formula	space group	system	method	remark	result	experiment
CrZr2S4	C2/m, #12	-	r2SCAN	-	net magnetic moment μ 0.00 μB/atom	-
CaHfO3	R3c, #161	-	r²SCAN0	-	formation energy -3.68 eV per atom	CaHfO3 (Pnma): formation enthalpy -425.1 kcal/mol (298 K)
Mg2Ga2Ti2O9	P-3c1, #165	no spin	r²SCAN+U+rVV10	-	formation energy -2.84 eV per atom	-
Zr2Fe3Al	P63/mmc, #194	-	r2SCAN	-	net magnetic moment μ 0.00 μB/atom	-
Mg2Ga	P-62c	(0001) surface	r2SCAN	-	surface energy γ 0.79 J/m2	-
SrCa2O3	P-3m1	-	r2SCAN	-	density 4.02 g cm⁻³; energy above the lowest-energy combination of other phases 25 meV per atom; cohesive energy Ec 5.53 eV per atom	-
L11 NiCu	-	-	PBEsol	-	logarithmic average phonon frequency ω_log 23.7 meV; λ⟨ω²⟩ 69 meV²	-
α-MoSi2	I4/mmm	-	r2SCAN	-	density 6.30 g cm⁻³; energy above the lowest-energy combination of other phases -149 meV per atom; cohesive energy Ec 5.46 eV per atom; electronic density of states at the Fermi level N(EF) 0.07 per eV per atom	density 6.3 g/cm³ (C11b)
NdGa3(BO3)4	R3, #146	-	r²SCAN+rVV10	-	mean atomic volume 9.7 Å^3/atom	NdGa3(BO3)4 (R32): volume 9.77 Å³/atom (diffraction)
ZnInAsTe	R3m, #160	-	r²SCAN+rVV10	-	formation energy -0.44 eV per atom	-
GdCoAl4	Pmma	-	r2SCAN	-	maximum local magnetic moment 7.11 μB; magnetic polarization J 0.00 T; magnitude of the spin polarisation P at the Fermi energy 0.00 %; energy advantage of parallel spin alignment over the best alternative arrangement -10 meV per magnetic atom	-
AuSiP	R3m, #160	(10-11) face	r2SCAN	may be polar	surface energy γ 1.14 J/m2	-
CaSc2O4	Pnma	-	r2SCAN	-	calculated band gap 4.03 eV	-
Na2HgTe2	Ibam, #72	-	r²SCAN+rVV10	-	shear modulus G 8 GPa; modulus of elasticity 20 GPa	-
SnVO2	R-3m, #166	-	r2SCAN	-	density 6.19 g cm⁻³; energy above the lowest-energy combination of other phases 133 meV per atom; cohesive energy Ec 5.29 eV per atom; electronic density of states at the Fermi level N(EF) 0.19 per eV per atom	-
gamma-orthorhombic B	-	(112) face	r2SCAN	-	ionisation energy 5.27 eV	-